At the Stillinger-Weber (force field) level, Zn2SSe [P3m1] (-3% biaxial strain in the (0001) plane) shows a volume per atom of 20.7 Å³ per atom.
At the DFT (PBEsol) level, monoclinic P3TaVW [Cm] shows a volume per atom of 14.3 Å³ per atom.
At the SevenNet-l3i5 (machine-learned potential) level, cubic BiCs2I6Tl [Fm-3m] shows a volume per atom of 52.7 Å³ per atom.
At the MACE-MPA-0 (machine-learned potential) level, orthorhombic FeNi2Pt [Pmmm] shows a volume per atom of 12.6 Å³ per atom.
According to PET-MAD-S 1.6+D3(BJ) (machine-learned potential), thortveitite-type Ge2In2O7 (at 1.5 GPa) has a volume per atom of 12.7 Å³ per atom. In the lab, Ge2In2O7 (C2/m) at ambient pressure shows a volume of 12.54 Å³/atom (diffraction).
According to SevenNet-l3i5 (machine-learned potential), monoclinic Nb3O8W [P2/m] has a volume per atom of 12.3 Å³ per atom.
According to MACE-MPA-0 (machine-learned potential), nickeline (AsNi) [P6_3/mmc] has a volume per atom of 14.6 Å³ per atom. Measurements on AsNi (P63/mmc) find a volume of 14.07 Å³/atom (diffraction).
According to DFT (PBE), NaLiSiH6 [F-43m] has a volume per atom of 9.8 Å³ per atom.
At the r2SCAN meta-GGA level, monoclinic C4HfNbTa2 [Cm] (-0.75% biaxial strain in the (001) plane) shows a volume per atom of 11.3 Å³ per atom.
At the DFT (PBE) level, monoclinic Cu5Mn [P2/m] (+0.75% uniaxial strain along [001]) shows a volume per atom of 12.4 Å³ per atom.
At the DFT (PBE) level, tetragonal MnSe [I-4m2] shows a volume per atom of 24.4 Å³ per atom. When MnSe (P63mc) is measured, the volume is 24.70 Å³/atom (diffraction).
According to r2SCAN meta-GGA, cubic Ga3Te4 [Fd-3m] has a volume per atom of 28.8 Å³ per atom.
According to vdW-DF-cx, ReO3-type O3W (-1.5% uniaxial strain along [001]) has a volume per atom of 13.7 Å³ per atom. In experiments on unstrained O3W (P21/c), the volume is 13.22 Å³/atom (diffraction).
According to DFT (PBEsol), t-O2Zr (at 2.5 GPa) has a volume per atom of 10.9 Å³ per atom. Experimentally, O2Zr (P42/nmc) at ambient pressure has a volume of 11.16 Å³/atom (diffraction).
At the MACE-MPA-0 (machine-learned potential) level, RhIr2NbO8 [Imm2] shows a volume per atom of 11.4 Å³ per atom.
At the SevenNet-l3i5 (machine-learned potential) level, chalcopyrite AgInSe2 [I-42d] (at 6 GPa) shows a volume per atom of 26.2 Å³ per atom. When AgInSe2 (I-42d) at ambient pressure is measured, the volume is 27.00 Å³/atom (diffraction).